{"compound": "Ag2Cu3", "space_group": "R-3m", "method": "MACE-MPA-0 (machine-learned potential)", "volume [Å³/atom]": 15}
{"compound": "Ni2AlSi3", "space_group": "C2221", "method": "DFT (PBEsol)", "volume [Å³/atom]": 13}
{"compound": "Ag4Au5Cu", "space_group": "P2/m", "method": "r2SCAN meta-GGA", "volume [Å³/atom]": 17}
{"compound": "OPb3Sn", "space_group": "Pm-3m", "method": "SevenNet-l3i5 (machine-learned potential)", "volume [Å³/atom]": 27}
{"compound": "Al3InO4", "space_group": "Amm2", "method": "DFT (PBEsol)", "volume [Å³/atom]": 14}
{"compound": "HfMoS6Zr", "space_group": "P312", "method": "DFT-LDA", "volume [Å³/atom]": 19}
{"compound": "BaCaOSb2Sr2", "space_group": "I4mm", "method": "DFT (PBEsol)", "volume [Å³/atom]": 30}
{"compound": "CsMgTlTe2", "space_group": "C2/m", "method": "PET-MAD-S 1.6+D3(BJ) (machine-learned potential)", "volume [Å³/atom]": 39}
{"compound": "Ag3Sc3Se4Te2", "space_group": "C2/m", "method": "DFT (PBEsol)", "volume [Å³/atom]": 22}
{"compound": "Er4Co4B3C", "space_group": "Fmmm", "method": "MACE-MPA-0 (machine-learned potential)", "volume [Å³/atom]": 16}
{"compound": "BiBrI2", "space_group": "P1", "method": "r2SCAN+D3(BJ)", "volume [Å³/atom]": 41}
{"compound": "As2Ba3O2Se6", "space_group": "P-3m1", "method": "B3LYP", "volume [Å³/atom]": 31}
{"compound": "γ-magnesium orthogermanate", "method": "revTPSS", "volume [Å³/atom]": 10, "measured": "volume 10.01 Å³/atom (diffraction)"}
{"compound": "Ca5Ir3S6O6", "space_group": "P-62m", "method": "SevenNet-l3i5 (machine-learned potential)", "volume [Å³/atom]": 17}
{"compound": "Rb3OI", "space_group": "P63/mmc", "method": "r2SCAN meta-GGA", "volume [Å³/atom]": 37}
{"compound": "EuHCl (europium hydride chloride)", "space_group": "P4/nmm", "method": "DFT (PBEsol)", "volume [Å³/atom]": 17}
{"compound": "GaNi4Y4", "space_group": "C2/m", "method": "DFT (PBEsol)", "volume [Å³/atom]": 19}
{"compound": "Ru3Ta", "space_group": "P63/mmc", "method": "HSEsol", "volume [Å³/atom]": 14}
{"compound": "Mg4ZrZn5", "space_group": "P4/mmm", "method": "r2SCAN meta-GGA", "volume [Å³/atom]": 17}
{"compound": "BaO9Ru3Sr2", "space_group": "R3m", "method": "SevenNet-0 (machine-learned potential)", "volume [Å³/atom]": 14}
{"compound": "Hf2AgPdCu2", "space_group": "I4/mmm", "method": "HSE06 hybrid DFT", "volume [Å³/atom]": 16}
{"compound": "LaSiZn", "space_group": "F222", "method": "SOGGA", "volume [Å³/atom]": 21}
{"compound": "Cd2SSe2TeZn2", "space_group": "Amm2", "method": "Stillinger-Weber (force field)", "volume [Å³/atom]": 26}
{"compound": "CuNCO", "space_group": "P21/m", "method": "SevenNet-l3i5+D3(BJ) (machine-learned potential)", "volume [Å³/atom]": 13}